Computed values

Compound & Symmetry & System & Theory & Result & lab value \\
\hline
NiAs-type CrSb & - & initial space group P63/mmc & PBE & lattice parameter along the a axis 4.015 Å; lattice constant c 5.860 Å; mass per unit volume 7.054 g cm⁻³; average distance from each atom to its closest neighbor 2.742 Å; shortest interatomic distance involving Cr 2.742 Å & a = 4.12, c = 5.44 Å (hexagonal NiAs-type, single crystal, X-ray diffraction), density 7.08 g/cm³ (hexagonal) \\
NbW & Cmmm & uniaxial [010] strain of +0.75% & PBEsol & lattice parameter along the a axis 3.200 Å; cell parameter along the b axis 4.549 Å; lattice constant c 4.523 Å; mass per unit volume 13.96 g cm⁻³; average distance from each atom to its closest neighbor 2.770 Å; shortest W–neighbor distance in the first coordination shell 2.770 Å & - \\
LaCrO3 & R-3c & - & PBE & lattice parameter along the a axis 5.551 Å; lattice constant c 13.30 Å; mass per unit volume 6.704 g cm⁻³; average distance from each atom to its closest neighbor 2.069 Å & a = 5.53, c = 13.354 Å (diffraction); LaCrO3 (perovskite, Pnma): density 6.773 g/cm³ (from unit-cell volume) \\
SnSi$_7$C$_8$ & P3m1 & +1.2% isotropic strain within the (0001) plane & r2SCAN & lattice parameter along the a axis 3.176 Å; lattice constant c 20.59 Å; mass per unit volume 3.798 g cm⁻³; average distance from each atom to its closest neighbor 1.898 Å; shortest C–neighbor distance in the first coordination shell 1.843 Å; d$_{max}$ from C to its first coordination shell 2.051 Å & - \\
IrCuAl & Fmmm & - & PBE & lattice parameter along the a axis 4.930 Å; cell parameter along the b axis 7.287 Å; lattice constant c 9.483 Å; mass per unit volume 11.03 g cm⁻³; average distance from each atom to its closest neighbor 2.521 Å & - \\
CoPtPdMn & Pmmm & -0.8% uniaxial strain along [010] & PBE & lattice parameter along the a axis 3.759 Å; cell parameter along the b axis 3.812 Å; lattice constant c 3.875 Å; mass per unit volume 12.42 g cm⁻³; average distance from each atom to its closest neighbor 2.677 Å; shortest Co–neighbor distance in the first coordination shell 2.677 Å & - \\
La2AlRuO6 & P4/mmm & - & LDA & lattice parameter along the a axis 3.824 Å; lattice constant c 7.634 Å; mass per unit volume 7.464 g cm⁻³; average distance from each atom to its closest neighbor 2.042 Å; shortest Al–neighbor distance in the first coordination shell 1.828 Å; d$_{max}$ from Al to its first coordination shell 1.912 Å & - \\
InGaNAs & R3m & - & PBEsol & lattice parameter along the a axis 3.608 Å; lattice constant c 19.87 Å; mass per unit volume 6.081 g cm⁻³; average distance from each atom to its closest neighbor 2.237 Å; shortest Ga–neighbor distance in the first coordination shell 2.132 Å; d$_{max}$ from Ga to its first coordination shell 2.132 Å & - \\
Si$_2$CGe & R3m & uniaxial [0001] strain of -0.5% & PBE & lattice parameter along the a axis 3.467 Å; lattice constant c 17.86 Å; mass per unit volume 3.773 g cm⁻³; average distance from each atom to its closest neighbor 2.048 Å; shortest Si–neighbor distance in the first coordination shell 1.915 Å; d$_{max}$ from Si to its first coordination shell 2.071 Å & - \\
TiSnS$_4$ & Imma & +0.75% isotropic strain within the (100) plane & PBE & lattice parameter along the a axis 6.961 Å; cell parameter along the b axis 7.491 Å; lattice constant c 10.46 Å; mass per unit volume 3.589 g cm⁻³; average distance from each atom to its closest neighbor 2.485 Å; shortest S–neighbor distance in the first coordination shell 2.441 Å & - \\
V$_2$Al & P4$_2$/mnm & -3.6% isotropic strain within the (001) plane & PBE & lattice parameter along the a axis 9.054 Å; lattice constant c 4.898 Å; mass per unit volume 5.329 g cm⁻³; average distance from each atom to its closest neighbor 2.462 Å; shortest Al–neighbor distance in the first coordination shell 2.495 Å; d$_{max}$ from Al to its first coordination shell 2.883 Å & - \\
CoNiO$_4$ & - & nanosheet & PBEsol & lattice parameter along the a axis 2.788 Å; cell parameter along the b axis 4.827 Å; average distance from each atom to its closest neighbor 1.854 Å; vertical distance between the top and bottom atoms 1.859 Å & - \\